formula; space group; case; lab value; method; remark; result
CuGeO2; #129; -; -; rev-vdW-DF2; -; "density 5.212 g cm⁻³; average nearest-neighbor distance 1.968 Å; a-axis length 3.743 Å; unit-cell parameter c 7.647 Å; average nearest-neighbor distance at the 4-coordinate Cu site 1.915 Å"
Ta; Im-3m; -; -; DFT-LDA; -; "density of states within about 0.2 eV of the Fermi energy 1.290 states/eV per atom; ⟨v_F⟩ 6.326 10⁵ m/s"
NaCl-type BaS; -; -; volume = 32.58 Å³/atom (diffraction); r²SCAN; -; volume per atom 34 Å3/atom
HfN3RuZr; #11; on the lattice of HfZrNbN3; -; GGA-PBEsol; doubtful; density of states within about 0.4 eV of the Fermi energy 0.372 states/eV per atom
InGaS2; R3m; -; -; r²SCAN+D3(BJ)-ATM; without LO-TO splitting; highest phonon wavenumber at q = 0 (without LO–TO splitting) 330 cm-1
CuNi; #221; -; -; SevenNet-0 (machine-learned potential); -; ΔE (vs. P4/nmm phase) 41.49 meV per atom
AlGa4N6Y; #156; -; -; PBE0@PBE; -; calculated band gap E_g 3.5 eV
Cl2KPPb2; #187; -; -; PET-MAD-S 1.6 (machine-learned potential); without LO-TO splitting; highest phonon wavenumber at q = 0 (without LO–TO splitting) 237 cm-1
Ag5Br2N; #166; -; -; r²SCAN; doubtful: it includes the strain energy of another functional's geometry; formation energy 0.2 eV/atom
Ga2O3; R-3; -; Ga2O3 (C2/m): volume = 10.44 Å³/atom (273 K, diffraction); CHGNet 0.3.0 (machine-learned potential); -; volume per atom 11 Å3/atom
Li2O; #225; -; Young's modulus = 140 GPa (ceramic), C11 = 202 GPa (300 K, inelastic neutron scattering), C12 = 21.5 GPa (300 K, inelastic neutron scattering), C44 = 59 GPa (300 K, inelastic neutron scattering); GGA-PBEsol; -; "G_H 72.55 GPa; Young's modulus (Voigt–Reuss–Hill average) 169.1 GPa; C11 209.7 GPa; C12 21.63 GPa; C44 60.93 GPa"
Fe4O3F5; Amm2; -2.25% uniaxial strain along [010]; -; GGA-PBE; -; volume per atom 11 Å3/atom
ordered Zr0.5Ti0.5Si; #11; +1% biaxial strain in the (100) plane; -; GGA-PBEsol; -; "a-axis length 5.110 Å; lattice parameter b 3.731 Å; unit-cell parameter c 6.801 Å; density 5.003 g cm⁻³; average nearest-neighbor distance 2.539 Å; d_min(Zr–first shell) 2.654 Å"
CuTe; Fm-3m; -; -; MACE-MPA-0 (machine-learned potential); doubtful: it includes the strain energy of another functional's geometry; ΔE (vs. Pmmn phase) 84.98 meV per atom
O4SiTi; #3; -; -; PBEsol+U; -; electron effective mass m* 1.80 mₑ
LaNaSe8W2; #82; -; -; PET-OMat-S (machine-learned potential); without LO-TO splitting; highest phonon wavenumber at q = 0 (without LO–TO splitting) 297 cm-1